According to PBEsol, tetragonal PbTiO3 [P4mm, No. 99] (remark: doubtful: it relaxed to a cell whose proportions differ from the given one's by over 8%) has a theoretical band-gap energy of 1.69 eV.

According to PBEsol, PtNi2GaAl2 [Cmmm, No. 65] has a theoretical band-gap energy of 0.00 eV.

At the HSE06@PBE level, In2GaAlO6 [P-6m2, No. 187] (uniaxial [0001] strain of +2.25%) shows a theoretical band-gap energy of 3.37 eV.

At the r²SCAN level, In3PAs2 [I-4m2, No. 119] shows a theoretical band-gap energy of 0.42 eV. Experimentally, In3PAs2 (alloy, F-43m) has a band gap of 0.7 eV (0 K, transmission edge and photoluminescence).

At the HSE06@PBE level, WMoSe3Te [P3m1, No. 156] (+1.6% (0001) biaxial strain, out-of-plane dimension fixed) shows a theoretical band-gap energy of 1.04 eV.

According to PBEsol, Cu2Al3 [P-3m1] (+0.8% biaxial strain in the (0001) plane) has a theoretical band-gap energy of 0.00 eV.

According to HSE06@PBE, tetragonal BaO2 (uniaxial [110] strain of -1.5%) has a theoretical band-gap energy of 3.91 eV.

At the revTPSS level, Bi4S3Te3 [C2/m, No. 12] (at 3 GPa) shows a theoretical band-gap energy of 0.00 eV. As measured, Bi2Te1.5S1.5 (alloy, R-3m) at ambient pressure has a band gap of 0.2 eV (ARPES at 10-80 K).